Calculated properties

We ran WC on AlB2-type HfB2 (P6/mmm) and found that its average volume per atom is 10 Å³/atom. Experimentally, it has a volume of 9.90 Å³/atom (diffraction).
When VPt4Si5 (P3m1) is calculated with DFT (r2SCAN), the average volume per atom is 16 Å³/atom.
We ran DFT (r2SCAN) on SrTiH4 (R-3m) (at 8 GPa) and found that its average volume per atom is 10 Å³/atom.
When HgMg2S2Te (P3m1) (+1% uniaxial strain along [0001]) is calculated with revTPSS, the average volume per atom is 27 Å³/atom.
We ran PET-MAD-S 1.6 (machine-learned potential) on In2SnN (P63/mmc) and found that its average volume per atom is 20 Å³/atom.
We ran r2SCAN-L on 3R-ScCuO2 and found that its average volume per atom is 13 Å³/atom. As measured, it has a volume of 12.75 Å³/atom (diffraction).
We ran DFT-LDA on VRuGa (P63/mmc) and found that its average volume per atom is 13 Å³/atom.
We ran PET-OMat-S (machine-learned potential) on Mg2HgZnSe4 (R3m) and found that its average volume per atom is 27 Å³/atom.
When Rb2PbCl4 (C2/m) is calculated with DFT (r2SCAN), the average volume per atom is 32 Å³/atom.
When AgInSn (F-43m) is calculated with DFT-LDA, the average volume per atom is 24 Å³/atom.
When Rb2VI5Br (I4mm) is calculated with SevenNet-0 (machine-learned potential) (remark: doubtful: it relaxed to a cell whose proportions differ from the given one's by over 8%), the average volume per atom is 43 Å³/atom.
When Li2TiF6 (P42/mnm) is calculated with PET-MAD-S 1.6 (machine-learned potential), the average volume per atom is 11 Å³/atom. Experimentally, Li2TiF6 (P42/mnm) has a volume of 10.64 Å³/atom (diffraction).
We ran DFT (r2SCAN) on Tl3SO3F3 (R3) and found that its average volume per atom is 22 Å³/atom.
When CaGe4O9 (C2) is calculated with DFT (PBEsol), the average volume per atom is 12 Å³/atom.
We ran DFT (PBEsol) on Ge2Si7C (Imm2) and found that its average volume per atom is 18 Å³/atom.
We ran r2SCANh on RaPtCl6 (R-3m) and found that its average volume per atom is 27 Å³/atom.
We ran hybrid DFT (HSE06) on C54 TiGe2 (-0.5% biaxial strain in the (010) plane) and found that its average volume per atom is 16 Å³/atom. Experiment gives unstrained TiGe2 (Fddd) a volume of 15.97 Å³/atom (diffraction).
We ran DFT (r2SCAN) on ScNi4As2 (P42/mnm) and found that its average volume per atom is 13 Å³/atom.
We ran PBE0 on Au2ZnSiSe2Te2 (C2) and found that its average volume per atom is 27 Å³/atom.
When CuSnBi (P-43m) is calculated with PET-OMat-S (machine-learned potential), the average volume per atom is 25 Å³/atom.
We ran PET-OMat-S (machine-learned potential) on Zr2FeIr2CoAl2 (P-4m2) (+0.5% uniaxial strain along [001]) and found that its average volume per atom is 15 Å³/atom.
We ran DFT (r2SCAN) on B7NP6 (I-4m2) and found that its average volume per atom is 11 Å³/atom.
We ran r2SCAN+rVV10 on In2Bi2Se5 (P-3m1) and found that its average volume per atom is 27 Å³/atom.
When Ru3NiCo3 (R3m) is calculated with DFT (r2SCAN) (remark: doubtful), the average volume per atom is 12 Å³/atom.